DFT results

crystal, space group, system, theory, remark, E_f [eV atom⁻¹], experiment
Mg2Pt5P2, P4/mmm, -, PET-OMat-S (machine-learned potential), -, -0.69, -
tetragonal CePdAl3, -, -, DFT-PBEsol, -, -0.62, -
Ga3Al2NP4, Cm, -, rMS-RPBEl, doubtful: it includes the strain energy of another functional's geometry, -0.43, -
V2AuS4, Imm2, -, r²SCAN+rVV10, -, -0.94, -
Cu5Al2, R-3m, -, DFT-PBEsol, -, -0.05, -
SnSi3C2Ge2, Fmm2, -, DFT-HSE06, doubtful: it includes the strain energy of another functional's geometry, 0.40, -
Pd5Zn2Al, I4/mmm, -, DFT-PBEsol, -, -0.61, -
BiIn2Sb3Te9, Cm, -, rVV10, -, -0.17, -
NiAgCu12Ge2, Imm2, -, SevenNet-l3i5 (machine-learned potential), -, 0.03, -
ZrVO4, C2/m, -, TM, doubtful: it includes the strain energy of another functional's geometry, -2.91, -
Ba2PdAu6Si, R-3m, -, DFT-HSE06, doubtful: it includes the strain energy of another functional's geometry, -0.53, -
Sc5Si2Te2, Cmce, -, vdW-DF3-opt1, doubtful: it includes the strain energy of another functional's geometry, -1.03, -
Hf3TiV6Mo4, Cm, -, PET-MAD-S 1.6 (machine-learned potential), -, 0.02, -
NaCu4Se2S2, P3m1, -, AM05, doubtful: it includes the strain energy of another functional's geometry, -0.29, -
CrTaC2, P4/mmm, -, DFT-HSE06, doubtful: it includes the strain energy of another functional's geometry, -0.28, -
Sc6Te2Se, C2/m, -, SG4, doubtful: it includes the strain energy of another functional's geometry, -0.96, -
Li3Ba3SbBi2, P-62m, -, vdW-DF-cx, -, -0.88, -
CrWCN, P3m1, -, DFT-HSE06, doubtful: it includes the strain energy of another functional's geometry, 0.04, -
NbCrTe5, P2_1/m, -, DFT-PBEsol, -, -0.28, -
delta′-Ti2N, I4_1/amd, -, DFT-PBEsol, -, -1.45, Ti2N (P42/mnm): formation enthalpy -397.4 kJ/mol (handbook value quoted as experimental)
PbSnPo2, R-3m, -, DFT-PBEsol, -, -0.19, -
PtAuAl2, P21/c, -, DFT (LDA), doubtful: it includes the strain energy of another functional's geometry, -0.73, -
Hf3ZrC2N2, R3m, -, PET-OMAD-S (machine-learned potential), -, -1.55, -
SrInBF6, P1, "nanosheet, thickness 1 layer", TM, doubtful: it includes the strain energy of another functional's geometry, -2.90, -